OsRu8As6 (R-3) / r2SCAN / cell volume per atom 15.3 Å3/atom
tetragonal silver zinc phosphate (I4̄) / SevenNet-l3i5 (machine-learned potential) / cell volume per atom 14.9 Å3/atom [experimental value: AgZnPO4 (P21/c): volume = 14.08 Å³/atom (296 K, diffraction)]
orthorhombic LiEuO₂ (Pnma) / r2SCAN / cell volume per atom 13.1 Å3/atom
Nb4TeS5 (Cm) / PBEsol / cell volume per atom 18.2 Å3/atom
monoclinic Bi₄SSe₅ (Cm) / PET-MAD-S 1.6+D3(BJ) (machine-learned potential) / cell volume per atom 28.4 Å3/atom
Ba3Mg2As4 (C2/m) / PBEsol / cell volume per atom 28.7 Å3/atom
vacancy-ordered double perovskite Cs2SnBr6 (Fm-3m) / PBEsol / cell volume per atom 35.1 Å3/atom
triclinic Be₃Zn₃Si₅GeAs₁₂ (P1) / PBEsol / cell volume per atom 20.2 Å3/atom
trigonal InAl₂P₂Sb (P3m1) / r2SCAN / cell volume per atom 24.8 Å3/atom
orthorhombic RuPd₇Pt (Imm2) / PBEsol (remark: doubtful: the cells may be in different spin or electronic states, so their differences needn't come from the stated change) / cell volume per atom 14.5 Å3/atom
trigonal Pt₇Zn₂ (P3̄1m) / PBEsol / cell volume per atom 14.6 Å3/atom
RhSn2 (I4/mcm) / r2SCAN / cell volume per atom 19.7 Å3/atom [experimental value: volume = 19.25 Å³/atom (diffraction)]